First-principles data

* orthorhombic AlGa$_2$Sb$_2$As in Imm2, no. 44: DFT (PBEsol) bulk modulus 58 GPa
* monoclinic Rb$_2$TeBr$_4$I$_2$ in C2/m, no. 12: SCAN computed band gap 1.83 eV
* Al2PBi in Pmc21: PET-OMAD-S (machine-learned potential) shear modulus (Hill average) 28.47 GPa, Young's modulus (Hill average) 73.56 GPa, Poisson's ratio (Hill average) 0.292, longitudinal speed of sound in a polycrystal 4.493 km/s, transverse speed of sound in a polycrystal 2.436 km/s, elastic Debye temperature 275.2 K
* Pd3O8 in R-3: SevenNet-l3i5 (machine-learned potential) elastic constant C44 11.38 GPa, Poisson's ratio (Hill average) 0.397, longitudinal speed of sound in a polycrystal 4.438 km/s, transverse speed of sound in a polycrystal 1.835 km/s, elastic Debye temperature 276.9 K
* Ni2PtAu9 in C2/m: r2SCAN meta-GGA (remark: doubtful: the cells may be in different spin or electronic states, so their differences needn't come from the stated change) density of states within about 0.4 eV of the Fermi level 0.508 states/eV per atom, highest zone-centre vibration of the computed cell 194.2 cm⁻¹, energy of mixing from PtAu3 and NiAu3 in the R-3m structure -8.218 meV/atom
* hexagonal MoWCd$_2$N$_4$ in P$\bar{6}$m2, no. 187: MACE-MPA-0 (machine-learned potential) (remark: without LO-TO splitting) top optical phonon 590 cm-1
* L10 PtV: optB88-vdW volume 14.4 Å³/atom; vs lab value: volume = 14.08 Å³/atom (diffraction)
* γ-H$_4$NBr in P4/nmm, no. 129, +0.75% [100] uniaxial strain: PBEsol+D3 volume 9.9 Å³/atom; vs lab value: unstrained H4NBr (P4/nmm): volume = 11.70 Å³/atom (diffraction)
* hexagonal NiLaAs in P6$_3$/mmc, no. 194: SevenNet-0 (machine-learned potential) volume 20.8 Å³/atom
* cubic Li$_6$NO$_5$I in F$\bar{4}$3m, no. 216: vdW-DF2 bulk modulus 55 GPa
* Sc2YAlO6 in R-3: LC-ωPBE computed band gap 11.77 eV
* tetragonal AuPt$_5$ in P4/mmm, no. 123, biaxially strained by -2.4% in the (001) plane: BEEF-vdW (remark: doubtful) energy relative to the unstrained cell 11.03 meV/atom